First-principles data

ordered In₀.₄Ga₀.₆N in Cm, no. 8 by HSE06@PBE -> calculated max. energy gap near E_F 1.188 eV, calculated HOMO-LUMO energy gap ΔE_HL 1.188 eV; vs observed: In0.4Ga0.6N (alloy, P63mc): band gap 2.05 eV (film, optical transmission)
half-Heusler ThRhSb, neutral rhodium vacancy defect, 24 atoms/cell by DFT-HSE06 -> calculated max. energy gap near E_F 0.765 eV, calculated HOMO-LUMO energy gap ΔE_HL 0.000 eV
Br6 K1 Na1 Te1 in P312, no. 149, neutral native sodium interstitial, 27 atoms/cell by DFT-HSE06 -> calculated max. energy gap near E_F 2.471 eV, calculated HOMO-LUMO energy gap ΔE_HL 0.000 eV, total magnetic moment per cell 0.999 Bohr magnetons, largest on-site spin moment 0.183 Bohr magnetons
Au1 Ba2 Cl1 O2 in R3̄m, no. 166 by DD-RSH-CAM -> calculated max. energy gap near E_F 5.144 eV, calculated HOMO-LUMO energy gap ΔE_HL 5.144 eV